DFT-r2SCAN gives open-framework Si (Si24) (Cmcm) (-0.8% uniaxial strain along [010]) a volume of 21.6 A^3/atom. When unstrained Si (Fd-3m) is measured, the volume is 20.02 Å³/atom (diffraction). DFT-PBEsol gives the strontium molybdenum oxide SrMoO4 (R-3m, no. 166) a volume of 11.9 A^3/atom. When SrMoO4 (I41/a) is measured, the volume is 14.55 Å³/atom (diffraction). DFT (LDA) gives Ta4Mo3 (I4/mmm) a DOS near EF (about ±0.2 eV) of 0.751 states/eV per atom. DFT-r2SCAN gives SrPt2Hg3 intermetallic (P6/mmm, no. 191) a DOS near EF (about ±0.2 eV) of 0.381 states/eV per atom, a Hill shear modulus of 23.46 GPa, a Young's modulus (Voigt–Reuss–Hill average) of 64.63 GPa, an elastic constant C11 of 97.74 GPa, an elastic constant C12 of 65.93 GPa and an elastic constant C13 of 85.83 GPa. DFT-PBEsol predicts that Na2SnTeO6 (R3) (+2% uniaxial strain along [0001]) has an εs of 8.3. DFT-PBEsol gives ScCu4In intermetallic (F-43m, no. 216) a DOS near EF (about ±0.2 eV) of 0.111 states/eV per atom. PET-MAD-S 1.6 (machine-learned potential) gives the francium palladium hydride FrPdH2 (Cmcm, no. 63) (remark: doubtful: it relaxed to a cell whose proportions differ from the given one's by over 8%) a ΔHf of -0.33 eV atom⁻¹. DFT-PBEsol predicts that the gallium aluminum nitride GaAl2N3 (P3m1, no. 156) ((0001) in-plane biaxial strain of -2%) has an elastic strain energy of 13.80 meV per atom and a ⟨σ∥⟩ (tension positive) of -10.19 GPa. r2SCAN+rVV10 gives SnTiS2Se2 (P3m1, no. 156) a minimum optical phonon frequency ω_min at the Γ point (imaginary modes negative) of 15.72 cm^-1. PET-OMAD-S (machine-learned potential) predicts that InGaSb2 (P4/nmm) (remark: doubtful: the cell is unstable against strain in DFT) has a compression modulus of 46 GPa. PBEsol+D3 predicts that LiCuInAlSe4 (I-4, no. 82) has a volume of 22.6 A^3/atom. DFT-HSE06 gives Be2SnGeP4 (I-4, no. 82) (remark: without LO-TO splitting) a top zone-centre optical mode of 610 cm^-1.